Computed values

* ZrAu2Al [P6_3/mmc, No. 194], (10-10)-oriented surface, film 11.5 angstroms in thickness: MS-B86bl (remark: doubtful: it includes the strain energy of another functional's geometry) surface energy 1.84 J/m²
* CsIF [I4/mmm, No. 139]: HISS calculated band gap 3.31 eV
* La2AgSi2 [P4/mbm, No. 127], neutral Ag_Si center, pure-element reservoirs, 30-atom supercell: DFT (PBEsol) formation energy 1.16 eV
* K5AgO2Cl2 [Cmmm], neutral K vacancy (14-fold site), 30-atom cell: DFT (r2SCAN) mean outward shift of the defect site's first shell of neighbours 0.080 Å, largest shift of a host atom 0.278 Å
* BaPdGeSi2 [I4mm]: rev-vdW-DF2 elastic constant C33 115.1 GPa, elastic constant C44 46.69 GPa, Poisson's ratio (Hill average) 0.262, longitudinal speed of sound in a polycrystal 4.697 km/s, transverse speed of sound in a polycrystal 2.667 km/s, elastic Debye temperature 319.6 K
* Ag4Al7 [C2/m]: DFT (r2SCAN) density of states within about 0.4 eV of the Fermi level 0.297 states/eV per atom
* Ir4Al [I4/m, No. 87], (001)-oriented surface, film 9.6 angstroms in thickness: r2SCAN+SOC work function 5.28 eV
* zircon-type YAsO4 [I41/amd]: DFT (LDA) volume 12.6 Å³ per atom; vs measured: volume = 12.40 Å³/atom (diffraction)
* Y8P3S4 [C2/m, No. 12], neutral V_P center (site 1 of 2), supercell size: 30 atoms: DFT (r2SCAN) mean outward shift of the defect site's first shell of neighbours 0.039 Å, largest shift of a host atom 0.055 Å
* Ta4C2SeS3 [Pm, No. 6]: r2SCAN+D3(BJ) volume 16.2 Å³ per atom
* SrPdTe [I41md], (110) surface, 18.8 Å film: DFT (PBEsol) ionization energy 3.65 eV
* In2Al3BAs6 [Cm, No. 8], Ga_In center (site 2 of 2), on 1 of 6 sublattice sites: r2SCAN+D3(BJ) calculated widest gap near the Fermi level 0.752 eV, calculated gap between filled and empty levels 0.752 eV
* A15 Nb3Ir, Ga_Ir center, on 1 of 8 sublattice sites: DFT (r2SCAN) density of states within about 0.4 eV of the Fermi level 0.716 states/eV per atom
* Mo2CoAl9 [P1, No. 1]: HISS density of states within about 0.4 eV of the Fermi level 0.245 states/eV per atom
* As2SSe2 [C2/m], Sb substituting for Se (3-fold site), 1 in 12: HSE06+D3(BJ) (remark: doubtful: it includes the strain energy of another functional's geometry) substitution energy 1.20 eV
* InNiO3 [Pnma, No. 62], (001)-oriented surface, film 10.2 angstroms in thickness: r2SCAN+rVV10 calculated band gap 0.00 eV
* Cs2ZnCl4F [P4/mmm, No. 123]: SevenNet-l3i5 (machine-learned potential) elastic constant C44 10.92 GPa, highest zone-centre vibration of the computed cell 176.0 cm⁻¹, Poisson's ratio (Hill average) 0.281, longitudinal speed of sound in a polycrystal 2.775 km/s, transverse speed of sound in a polycrystal 1.533 km/s, elastic Debye temperature 159.6 K
* La2RuSi [R3m, No. 160], (11-20)-oriented surface, film 4.2 angstroms in thickness: r2SCAN+SOC work function 3.26 eV
* Sc4Pd2AuAg [R-3m, No. 166], neutral V_Pd center, pure-element reservoirs, 32-atom supercell: DFT (PBEsol) formation energy 2.32 eV
* Ti3CuGa3 [C2/m, No. 12]: DFT (r2SCAN) formation energy -0.40 eV per atom
* MgCd2HgS4 [P3m1, No. 156], neutral V_Mg center, supercell size: 32 atoms: DFT (PBEsol) (remark: doubtful: the moment doesn't fit the electron count, so bands are partly filled on this k-mesh) net spin moment of the cell 1.447 μB, largest spin moment on one atom 0.199 μB
* Mn3Co5Ni2 [P4/mmm]: DFT (PBEsol) (remark: not the ground state; doubtful) formation energy 0.04 eV per atom
* YMn2Ge2 [I4/mmm, No. 139], neutral V_Ge center, supercell size: 25 atoms: optB88-vdW density of states within about 0.4 eV of the Fermi level 0.906 states/eV per atom, spin polarisation near the Fermi level -22.41 %, net spin moment of the cell 26.26 μB, largest spin moment on one atom 2.920 μB
* Na2HOBr [P21/m], neutral Na vacancy (4-fold site), 30-atom cell, from the pure elements: DFT (r2SCAN) formation energy 4.36 eV
* HfZrV4 [F-43m]: hybrid DFT (HSE06) density of states within about 0.4 eV of the Fermi level 1.670 states/eV per atom
* Sn3Te2S2 [C2/m, No. 12]: DFT (r2SCAN) density of states within about 0.2 eV of the Fermi level 0.367 states/eV per atom
* Pd9CuZn2 [P4/mmm, No. 123], Al_Zn center, on 1 of 8 sublattice sites: r2SCAN+SOC (remark: doubtful: it includes the strain energy of another functional's geometry) substitution energy -1.13 eV
* Ba6Ni5O15 [R32, No. 155], Lu_Ba center (8-fold site), on 1 of 6 sublattice sites: MS1 net spin moment of the cell 5 μB, largest spin moment on one atom 1.904 μB
* Sb6S2Se2Te5 [C2/m, No. 12]: rVV10 density of states within about 0.4 eV of the Fermi level 0.126 states/eV per atom
* Y2Pd6Sb3 [P31m, No. 157], In_Sb center, on 1 of 9 sublattice sites: DFT (PBEsol) substitution energy 0.54 eV
* Sc4AgAl3 [Pmmm], Zr substituting for Sc (next to 8 Al), 1 in 16: DFT (PBEsol) density of states within about 0.4 eV of the Fermi level 0.718 states/eV per atom
* AuCoS2 [P2/c, No. 13], (010)-oriented surface, film 16.6 angstroms in thickness: HSEsol calculated smallest direct gap 0.682 eV